Computed values

Calculations on KCu2NbS4 in Ama2 with r2SCAN+rVV10 yield a volume of 22.8 Å³ per atom.

With r²SCAN, we obtain for Tc4CoGe3 in P4/mmm a volume of 13.5 Å³ per atom.

With r2SCAN+rVV10, we obtain for Cu2CrSnS4 in I-42m a volume of 19.9 Å³ per atom.

Calculations on In3Hf2NCl2 in P-3m1 with r2SCAN+rVV10 yield a volume of 21.8 Å³ per atom.

Calculations on Ca2Pt2Hg in Immm with r²SCAN yield a volume of 22.3 Å³ per atom.

With vdW-DF3-opt2, we obtain for SrSnSeS in I-4m2 a volume of 27.4 Å³ per atom.

Calculations on Li10Hf2MoN8 in P2_1 with r²SCAN yield a volume of 9.9 Å³ per atom.

Calculations on CeP2O7 in Pca2_1 with r²SCAN yield a volume of 16.6 Å³ per atom.

With r²SCAN, we obtain for KNa2HSe2 in P6_3mc a volume of 26.1 Å³ per atom.

Calculations on CsLa2Te3 in R3m with r²SCAN yield a volume of 40.4 Å³ per atom.

With r²SCAN, we obtain for Na5YW4O16 in I41/a a volume of 13.8 Å³ per atom. Experiment gives Na5YW4O16 (I41/a) a volume of 14.26 Å³/atom (300 K, diffraction).

With r2SCAN+rVV10, we obtain for Cs2AgAuBr6 in I4/mmm a volume of 32.8 Å³ per atom.

With r²SCAN, we obtain for CsRbPdC2 in P3m1 a volume of 28.1 Å³ per atom.

With r2SCAN+rVV10, we obtain for Cu2HgSiTe4 in Pmm2 a volume of 27.7 Å³ per atom.

Calculations on Sn4Sb2Se in R-3m with vdW-DF-cx yield a volume of 28.4 Å³ per atom.

Calculations on BaPdH2 in P4/mmm with r²SCAN yield a volume of 15.9 Å³ per atom.

Calculations on Cu3PoS3Cl in R3m with HSE yield a volume of 21.0 Å³ per atom.

Calculations on MoBeSi in P4/nmm with r²SCAN yield a volume of 13.0 Å³ per atom.

Calculations on BaTiOF4 in C2 with r²SCAN yield a volume of 14.2 Å³ per atom. Measurements on BaTiOF4 (Pbcm) find a volume of 14.02 Å³/atom (diffraction).

With r²SCAN, we obtain for BaSeO3 in R3m a volume of 16.8 Å³ per atom.

Calculations on Li3NbO4 in Cmcm with r2SCAN+rVV10 yield a volume of 9.1 Å³ per atom. When Li3NbO4 (C2/m) is measured, the volume is 9.39 Å³/atom (20 K, diffraction).

With GGA-PBEsol, we obtain for CaRh2Si2 in I4/mmm a volume of 16.3 Å³ per atom.

With GGA-PBEsol, we obtain for CuPSe3 in P-31m a volume of 21.3 Å³ per atom.

With r²SCAN, we obtain for ZrCuSb in P63/mmc a volume of 19.1 Å³ per atom.